DFT results

| compound | space group | system | method | remark | result | experiment |
|---|---|---|---|---|---|---|
| ferroelectric orthorhombic zirconium dioxide | - | - | r2SCAN | - | E − E_fluorite -38.91 meV per atom | - |
| Ge4NiPd2Pt | Pm | biaxial ε_∥ = +3%, (100) plane | PBEsol | - | longest Ni bond length in the first coordination shell 2.572 Å; ε_⊥ (normal to the (100) plane) -3.179 % | - |
| ZnGeN2 | P21/c | +0.75% biaxial strain in the (001) plane | PBEsol | - | a 5.524 Å; cell parameter along the b axis 6.430 Å; length of lattice vector c 5.455 Å; mass per unit volume 5.692 g/cc; average nearest-neighbor distance ⟨d_NN⟩ 1.902 Å; shortest Zn–neighbor distance in the first coordination shell 1.984 Å | - |
| Li2PbNP | P4/mmm | - | PET-OMat-S (machine-learned potential) | - | average volume per atom 15.6 Å3/atom | - |
| PbS2Se2W | P2/m | - | rev-vdW-DF2 | doubtful | near-Fermi-level density of states (DOS, window half-width ≈ 0.2 eV) 0.323 states/eV per atom | - |
| BiO6Pb2V | P4/mmm | - | PBE | not the ground state; doubtful: it includes the strain energy of another functional's geometry | E_form -1.29 eV per atom | - |
| Ba2GeO6Zr | Fm-3m | - | PET-OMAD-S (machine-learned potential) | - | average volume per atom 13.1 Å3/atom | - |
| MoS8TiW2 | P3m1 | - | PBE | - | near-Fermi-level density of states (DOS, window half-width ≈ 0.4 eV) 0.127 states/eV per atom | - |
| ZrTaC2 | R-3m | - | LDA | - | total density of states (TDOS) at E_F 0.291 states/eV per atom; Fermi-surface average of v_F 7.688 10⁵ m/s | - |
| AgCuInPd3 | P-6m2 | at a pressure of 2.5 GPa | r2SCAN | - | near-Fermi-level density of states (DOS, window half-width ≈ 0.2 eV) 0.338 states/eV per atom | - |
| BiLiO6Sn2 | P4/mmm | - | PBE | - | lowest zone-center optical phonon frequency (negative if imaginary) -240.4 cm^-1 | - |
| GaN8Sc7 | R-3m | - | PBE | - | mass per unit volume 4.556 g/cc; average nearest-neighbor distance ⟨d_NN⟩ 2.241 Å; a 3.183 Å; length of lattice vector c 61.88 Å; ⟨d⟩ from the Ga site to its 6 NNs 2.192 Å | - |
| Sn5Ge4Si | Cm | +2% uniaxial strain along [010] | r2SCAN | - | average volume per atom 28.6 Å3/atom | - |
| Ni2MnHg | Fm-3m | - | PBEsol | - | lowest zone-center optical phonon frequency (negative if imaginary) 167.6 cm^-1 | - |
| molybdenum(VI) oxide | - | two-dimensional structure, -1.6% equibiaxial in-plane strain | PBE | - | valence band maximum below the vacuum level 8.39 eV | - |
| CdF6PbRb2 | P4/mmm | - | PET-MAD-S 1.6 (machine-learned potential) | without LO-TO splitting | highest Γ-point phonon frequency 434 cm^-1 | - |
| B20 manganese monosilicide | - | under biaxial strain of -2.25% in the (001) plane, other dimensions fixed | PBEsol | - | magnetization M 0.40 Bohr magnetons per atom | unstrained MnSi (cubic B20, P213): saturation moment per atom = 0.2 μB (single crystal, SQUID magnetometry) |
| B2CTa3 | Amm2 | - | MACE-MPA-0 (machine-learned potential) | without LO-TO splitting | highest Γ-point phonon frequency 798 cm^-1 | - |
| N4Nb3Ta | R-3m | - | optB88-vdW | - | near-Fermi-level density of states (DOS, window half-width ≈ 0.2 eV) 0.465 states/eV per atom | - |
| HgSb3 | I4/mmm | - | vdW-DF-cx | - | average volume per atom 26.1 Å3/atom | - |
| rock-salt lithium chloride | Fm-3m | - | LDA | - | E_form -2.04 eV per atom | formation enthalpy = -408.8 kJ/mol (cubic, 298 K) |
| AlGa2N3 | P3m1 | biaxial ε_∥ = +2.4%, (10-10) plane | HSE06@PBE | - | calculated band gap E_g 2.99 eV | AlGa2N3 (alloy, P63mc): band gap = 4.09 eV (film, photoluminescence peak) |
| nickel(II) oxide | R-3m | [1-100], [0001] shear strain component = +1.8% | PBEsol | - | average nearest-neighbor distance ⟨d_NN⟩ 2.051 Å; shortest O–neighbor distance in the first coordination shell 2.051 Å; longest O bond length in the first coordination shell 2.078 Å | - |
| Cl4Cs6O | R-3c | +1% [0001] uniaxial strain | PBEsol | - | m_e* 0.39 mₑ | - |